At the DFT (r2SCAN) level, orthorhombic niobium manganese carbide (NbMnC) in Pnc2 (uniaxially strained by +3.6% along [001], zero transverse strain) shows a theoretical VBM–CBM gap of 0.00 eV.
According to HSE06@PBE, trigonal ordered Ga0.5Al0.5Sb in P3m1 has a theoretical VBM–CBM gap of 0.83 eV.
According to DFT-PBE, orthorhombic titanium tantalum niobium nitride (TiTaNbN3) in Pmm2 has a theoretical VBM–CBM gap of 0.00 eV.
At the DFT-PBEsol level, V2ZrSi2 in I4/mmm (on the lattice of Co2ZrSi2) shows a theoretical VBM–CBM gap of 0.00 eV.
At the HSE06@PBE level, orthorhombic AgCdPO4 in Cmcm (under biaxial strain of -1.5% in the (001) plane, other dimensions fixed) shows a theoretical VBM–CBM gap of 2.81 eV.
At the DFT (LDA) level, orthorhombic manganese titanium oxide (MnTiO4) in Cmmm (under biaxial strain of +2.4% in the (100) plane, other dimensions fixed) shows a theoretical VBM–CBM gap of 0.19 eV.
At the rVV10 level, monoclinic ordered Ga1.5Al0.5O3 in Cm (at p = 7.5 GPa) shows a theoretical VBM–CBM gap of 2.62 eV. In experiments on Ga1.5Al0.5O3 (alloy, monoclinic beta, C2/m), the band gap is 5.15 eV (film, XPS energy loss onset).
According to optB88-vdW, monoclinic NbTa2CN2 in Pm has a theoretical VBM–CBM gap of 0.00 eV.
At the GW (G₀W₀@PBE) level, cubic sodium platinum chloride (Na2PtCl6) in Fm-3m shows a theoretical VBM–CBM gap of 3.76 eV.
According to GW (G₀W₀@PBE), c-boron nitride has a theoretical VBM–CBM gap of 6.04 eV. As measured, BN (F-43m) has a band gap of 6.4 eV (zincblende, 300 K).
At the DFT (LDA) level, cubic Sn-Ag-Cd compound SnAg2Cd in Fm-3m (at p = 12 GPa) shows a theoretical VBM–CBM gap of 0.00 eV.
According to PBE+D3(BJ), CdSb-type zinc monoarsenide ([010] axis strained uniaxially by -1.2%) (remark: doubtful: the k-points may have missed a band edge, or a crossing of bands) has a theoretical VBM–CBM gap of 0.36 eV. Measurements on unstrained ZnAs (Pbca) find a band gap of 0.9 eV (diffuse reflectance).